In the lab, ZrO2 (P21/c) shows a volume of 11.88 Å³/atom (diffraction). rutile-type ZrO2 in P4_2/mnm, No. 136 was studied in PET-OMat-S+D3(BJ) (machine-learned potential), where its mean atomic volume equals 12.9 Å^3/atom.